Simulation summary

With GGA-PBE, we obtain for NbO9Sr3Zr2 in #164 (+1.5% uniaxial strain along [11-20]) a lattice constant a of 5.854 Å, a c lattice constant of 7.121 Å, a density of 5.311 g/cc and an avg. transverse strain εT of -0.460 %.
Calculations on AgCaO2 in #67 with GGA-PBEsol yield a lattice constant a of 6.823 Å, a cell length b of 9.044 Å, a c lattice constant of 3.393 Å, a density of 5.709 g/cc and an average distance from each atom to its closest neighbor of 2.190 Å.
Calculations on Hf2O9Sr3Zr in #123 (+3% biaxial strain in the (001) plane) with r²SCAN yield a lattice constant a of 4.244 Å, a c lattice constant of 12.21 Å, a density of 6.454 g/cc, an average distance from each atom to its closest neighbor of 2.248 Å, a shortest Hf–neighbor distance in the first coordination shell of 2.025 Å and a longest Hf–neighbour distance in the first coordination sphere of 2.122 Å.
Calculations on SnHgS2 in P-6m2 with rev-vdW-DF2 yield a lattice constant a of 4.131 Å, a c lattice constant of 16.23 Å, a density of 5.306 g/cc and an average distance from each atom to its closest neighbor of 2.572 Å.
With PBE+D3(BJ), we obtain for I2InNbP2 in #10 (at 1.5 GPa) a lattice constant a of 5.973 Å, a cell length b of 3.713 Å, a c lattice constant of 6.879 Å, a density of 5.829 g/cc, an average distance from each atom to its closest neighbor of 2.600 Å and a shortest Nb–neighbor distance in the first coordination shell of 2.439 Å.
With GGA-PBE, we obtain for orthorhombic NiGe in Pnma (-1.5% uniaxial strain along [100]) a lattice constant a of 5.310 Å, a cell length b of 3.514 Å, a c lattice constant of 5.852 Å, a density of 7.990 g/cc, an average distance from each atom to its closest neighbor of 2.348 Å and a shortest Ge–neighbor distance in the first coordination shell of 2.348 Å. As measured, NiGe (Pnma) has a = 5.381, b = 3.428, c = 5.811 Å (diffraction, on the paper's own axes).
With GGA-PBE, we obtain for tetragonal CoLa2O4 in #139 a lattice constant a of 3.838 Å, a c lattice constant of 12.82 Å, a density of 7.044 g/cc, an average distance from each atom to its closest neighbor of 2.151 Å, a shortest O–neighbor distance in the first coordination shell of 1.919 Å and a longest O–neighbour distance in the first coordination sphere of 2.334 Å.
Calculations on BiSbS3 in C2 (+2.4% biaxial strain in the (100) plane) with GGA-PBE yield a lattice constant a of 10.26 Å, a cell length b of 8.429 Å, a c lattice constant of 7.140 Å, a density of 4.757 g/cc, an average distance from each atom to its closest neighbor of 2.537 Å and a shortest Bi–neighbor distance in the first coordination shell of 2.612 Å.